[DFT (PBEsol)] Al2AsSb (P3m1), -1.2% biaxial strain in the (10-10) plane: energy relative to the unstrained cell = 2.980 meV/atom, mean in-plane stress, positive in tension = -1.511 GPa
[DFT (PBEsol)] Cd2GeSe4 (I-42m) (remark: doubtful): static dielectric constant = 10.6
[DFT (PBEsol)] AlInS2 (Cc) (remark: without LO-TO splitting): highest zone-center phonon frequency = 473 cm-1
[hybrid DFT (HSE06)] MgO2Zn (Pmn21), +1.6% (001) biaxial strain, out-of-plane dimension fixed: calculated smallest direct gap = 3.404 eV; vs experiment: MgO2Zn (alloy, P63mc): band gap 4.5 eV (film)
[DFT (r2SCAN)] TaSi (Pnma) (remark: without LO-TO splitting): highest zone-center phonon frequency = 449 cm-1
[DFT (r2SCAN)] AuNb (P4/mmm): density of states within about 0.2 eV of the Fermi level = 0.739 states/eV per atom, mean Fermi velocity = 5.770 10⁵ m/s
[AM05] GeO8Si3 (P-4): volume = 15.7 Å³/atom
[MN12-SX] lead monoselenide (R3m): calculated band gap = 1.85 eV; vs experiment: PbSe (cubic, Fm-3m): band gap 0.27 eV (300 K)
[DFT (PBEsol)] PtNi3 (R-3m): formation energy = 0.04 eV/atom
[DFT (PBEsol)] ThSiSe (I4/mmm) (remark: without LO-TO splitting): highest zone-center phonon frequency = 305 cm-1
[revTPSS] Au2GeSiSr2 (P4mm) (remark: doubtful: it includes the strain energy of another functional's geometry): formation energy = -0.50 eV/atom
[DFT (r2SCAN)] AlBa3Ga2La3Si3 (C2) (remark: without LO-TO splitting): highest zone-center phonon frequency = 326 cm-1
[hybrid DFT (HSE06)] BaBi2O2Se3Sr (Cm): calculated smallest direct gap = 1.870 eV
[SCAN+rVV10] AsKNaRb (F-43m): hole mass (harmonic mean over directions) = 0.424 m_e
[PET-MAD-S 1.6 (machine-learned potential)] Hg4Se2Te3Zn (I-4m2): formation energy = -0.30 eV/atom
[DFT (r2SCAN)] Hf2N2Zr (R-3m): formation energy = -1.62 eV/atom
[optPBE-vdW] rocksalt zirconium(III) nitride, under +2.25% shear between [001] and [110]: lowest optical phonon at the zone centre (negative if imaginary) = 472.5 cm⁻¹
[DFT (PBEsol)] Ba5PSb3 (Cmc21): highest zone-centre vibration of the computed cell = 250.2 cm⁻¹, energy of mixing from Ba5P4 and Ba5Sb4 in the Cmce structure = 36.63 meV/atom
[DFT (LDA)] CdHgS4Zn2 (Cm), pressurized to 6 GPa: calculated smallest direct gap = 0.996 eV
[DFT (r2SCAN)] Ge3C (R3m), -2.25% uniaxial strain along [11-20] (remark: doubtful): electron-phonon coupling constant λ = 0.230, electrons' mean free path at 300 K = 11.07 nm
[SOGGA11-X] t-lanthanum orthovanadate: calculated band gap = 6.76 eV; vs experiment: LaVO4 (monoclinic monazite, P21/c): band gap 3.5 eV (powder)
[MACE-MPA-0 (machine-learned potential)] Bi3CsMg4 (P4/mmm): bulk modulus = 21 GPa
[r²SCAN+D3(BJ)] Al3As6B2Ga (P3m1): mean electron effective mass = 0.24 m_e
[OFR2] Ga2NiZr6 (P-62m), pressurized to 6 GPa: density of states within about 0.2 eV of the Fermi level = 1.058 states/eV per atom
[hybrid DFT (HSE06)] MnPdTiZr (P4mm): volume = 15.7 Å³/atom
[DFT (r2SCAN)] I6MgRbSb (P312): density = 3.954 g/cm³, mean distance to the nearest neighbour = 3.031 Å, lattice constant a = 7.683 Å, lattice constant c = 8.158 Å, mean distance from the I site to its 2 nearest neighbours = 2.989 Å
[DFT (PBEsol)] MgS (R3m): static dielectric constant = 6.7; vs experiment: MgS (rock salt, Fm-3m): static permittivity 11
[DFT (PBEsol)] In2ZnZr3 (P4/mmm): volume = 20.1 Å³/atom
[DFT (r2SCAN)] CaO12Pb2Sn2Sr3 (P1): density = 6.911 g/cm³, mean distance to the nearest neighbour = 2.155 Å, lattice constant a = 5.746 Å, lattice constant b = 5.862 Å, lattice constant c = 8.179 Å, mean distance from Sr to its 8 nearest neighbours = 2.673 Å
[r²SCAN+rVV10] silicon sesquitelluride (P-31m): formation energy = 0.00 eV/atom; vs experiment: Si2Te3 (P-31c): formation enthalpy -18.3 kcal/mol (mass spectrometry of vapour)
[RS-DDH] MgGa2Se2Te2 (C2): calculated band gap = 2.39 eV
[DFT (r2SCAN)] cadmium carbodiimide (R-3m): mean lattice thermal conductivity at 300 K = 7.351 W/(m K), lattice thermal conductivity across the c axis at 300 K = 6.415 W/(m K), mean lattice thermal conductivity at 300 K with a single isotope of each element = 7.418 W/(m K)